compound & symmetry & case & experiment & functional & remark & result \\
\hline
RuTeSe & P2$_1$3 & temperature: 600, carriers: holes, doping: 19 & - & r2SCAN's bands with HSE06's correction to the gap (with spin-orbit coupling) & - & computed E$_g$ (with SOC) 1.16 eV \\
Ca3Ru2O9 & P-1 & - & - & r2SCAN with independent particles and HSE06's gap, where absorption reaches 1 per μm & by direct transitions alone, 0.11 eV above the indirect gap & absorption onset (α = 1 μm⁻¹) 1.83 eV \\
wurtzite-derived Zn$_2$PN$_3$ & - & - & - & G0W0 with the Wannier-Mott model (from r2SCAN) & with the binding by the Wannier-Mott model & G0W0-BSE energy of the first direct exciton 5.10 eV \\
Cu$_2$InGaS$_4$ & I$\bar{4}$2m & - & - & r2SCAN meta-GGA & - & lattice thermal conductivity along the most conductive direction at 300 K (BTE, r2SCAN) 8.81 W/(m K) \\
ZnTe & F-43m & temperature: 300 & thermal conductivity = 18 W/(m K) (300 K) & HSE06 hybrid DFT & - & κ$_L$ along c at 300 K (HSE06, phonon BTE) 17.26 W/(m K) \\
Pr$_2$ZnSb$_4$ & P$\bar{4}$m2 & - & - & Meep, on r2SCAN & - & wire-grid PER at 365 nm 34.7 dB; wire-grid transmittance T at λ = 365 nm 64 % \\
stannite Cu2ZnGeS4 & I-42m & - & band gap = 2.25 eV (stannite, 300 K, direct) & r2SCAN meta-GGA & - & computed smallest valence-to-conduction band separation at the same k-point 0.78 eV \\
ScAlO$_3$ & R$\bar{3}$ & - & - & r2SCAN meta-GGA & - & ion-clamped dielectric constant 3.84; frequency of the lowest Γ-point optical mode 238 cm-1; highest Γ-point phonon frequency including LO–TO splitting 803 cm-1; average frequency ω$_{avg}$ of the polar lattice vibrations 352 cm-1 \\
Cd3Se2S & Cc & - & - & phonons at Γ and the response to a field (r2SCAN) & - & DC dielectric constant specified in the AMSET settings 9.8; effective polar phonon frequency in energy units 28 meV \\
Ca6N3I2Br & P-3m1 & - & - & r2SCAN meta-GGA & - & compression modulus 57 GPa \\
Pb$_2$As$_3$O$_6$Br & P2$_1$/m & - & - & r2SCAN+rVV10 & - & E$_{form}$ -1.35 eV/atom \\
NaMgBO$_3$ & C2/c & - & volume = 10.02 Å³/atom (295 K, diffraction) & r2SCAN+rVV10 & - & average volume per atom 9.7 Å3/atom \\
K2GeSe3 & P-1 & - & - & r2SCAN meta-GGA & - & average volume per atom 31.9 Å3/atom \\
GeSb$_2$O$_5$ & Cmc2$_1$ & - & - & HSE06 hybrid DFT & - & computed smallest valence-to-conduction band separation at the same k-point 3.64 eV; computed E$_g$ (with SOC) 3.63 eV; volumetric mass density 5.57 g/cc; decomposition energy (negative if stable) 64 meV atom⁻¹ \\
ScZr$_2$N$_3$ & I4/mmm & - & - & r2SCAN with the coupling to phonons & - & electronic specific heat coefficient γ calculated with r2SCAN 5.23 mJ/(mol K²) \\
ThSbTe & P4/nmm & - & - & optB86b-vdW & - & average volume per atom 29.7 Å3/atom \\